Simulation summary

r2SCAN predicts that hexagonal SnMn3 (P63/mmc, #194) has a largest atomic moment of 3.90 μB, a magnetisation of 0.00 T, a size of the spin polarisation at Fermi level of 0.00 % and a lead of parallel spins over the best other order of -37 meV per magnetic atom. In experiments on it, the ordered moment is 3 μB (hexagonal, AB-stacked breathing kagome, for Mn, neutron diffraction).

r2SCAN predicts that Ca3V2O8 (C2/m) has a density of 3.46 g/cm³, an energy above competing phases of 0 meV/atom and a cohesive energy of 6.02 eV/atom. In the lab, Ca3V2O8 (II, trigonal, R3c) shows a density of 3.177 g/cm³ (X-ray).

r2SCAN+U gives CaV2O5 (Pmmn) a volume of 12 Å³/atom.

r2SCAN predicts that Fe4Pt5 (I4/mmm) has a density of 15.57 g/cm³, an energy above competing phases of 83 meV/atom, a cohesive energy of 5.48 eV/atom and a states at Fermi level of 0.77 per eV per atom.

r2SCAN+U predicts that vanadyl selenite (P21/c, #14) has a volume of 13 Å³/atom.

r2SCAN+U gives NiTeO4(11-1) (P21/c, #14) a surface energy of 1.1 J/m2.

r2SCAN gives Co5Fe2Si (P4/mmm, #123) a largest atomic moment of 3.04 μB, a magnetisation of 1.89 T, a size of the spin polarisation at Fermi level of 58 % and a lead of parallel spins over the best other order of 138 meV per magnetic atom.

HSE06 predicts that CaFe2O4-type strontium indate has a computed band gap of 3.5 eV. In the lab, it shows a band gap of 3.6 eV (tunnel structure).

r2SCAN gives BiAlS2 (P21) a density of 4.90 g/cm³, an energy above competing phases of 105 meV/atom and a cohesive energy of 3.75 eV/atom.

an optimally tuned hybrid with spin-orbit coupling predicts that wurtzite-derived magnesium germanium nitride has a computed band gap of 4.6 eV. Measurements on MgGeN2 (Pna21) find a band gap of 4.28 eV (film, optical transmittance).

r2SCAN+rVV10 predicts that alpha-germanium monoselenide(100) (Pnma, #62) has a surface energy of 0.2 J/m2.

r2SCAN+rVV10 gives beta-indium monoselenide a computed least direct gap of 0.85 eV. In experiments on InSe (P63/mmc), the band gap is 1.34 eV (as the energy of the lowest free exciton, at 17 K, by optical absorption, on a single crystal).

r2SCAN+rVV10 predicts that In2Bi2Te5 (P-3m1, #164) has a volume of 32 Å³/atom.

AFQMC on cohesion (with the RPA's size correction) predicts that CdBeSi2P4 (I-4, #82) has a cohesive energy by AFQMC of 3.87 eV per atom and a share of the cohesive energy that comes from correlation of 45 %.

r2SCAN gives Mg2SbN3 (C2/m, #12) a density of 5.49 g/cm³, an energy above competing phases of -17 meV/atom and a cohesive energy of 3.92 eV/atom.

r2SCAN predicts that Ti2Mn4Al3 (P-3m1) (no spin) has a volume of 13 Å³/atom.

r2SCAN predicts that Co16Zr6Si7 G phase has a formation energy of -0.6 eV/atom.

r2SCAN gives In3Au5Rb2(021) (Ibam, #72) a surface energy of 0.4 J/m2.

r2SCAN gives Mn4N3 (I4/mmm) a magnetic moment of 0.1 μB/atom.

r2SCAN predicts that Rh5Mg3B2(210) (P4/mbm, #127) has a surface energy of 1.8 J/m2.

r2SCAN+rVV10 gives Re2VO9(010) (Cmc21, #36) a surface energy of 0.3 J/m2.

r2SCAN predicts that MgGeP2 (I-42d) has a volume of 22 Å³/atom.

r2SCAN+U gives V5O9 (P1) a shear modulus of 83 GPa and a Young's modulus of 217 GPa.

a photovoltaic cell's simulation (drift-diffusion, with HSE06's gap and AMSET on r2SCAN's bands) predicts that monoclinic gallium(II) telluride (C2/m, #12) has a cell efficiency under the laser at 405 nm of 34.3 %, a fill factor under the laser at 405 nm of 86 %, a short-circuit current per watt under the laser at 405 nm of 323 mA/W and an open-circuit voltage under the laser at 405 nm of 1.24 V.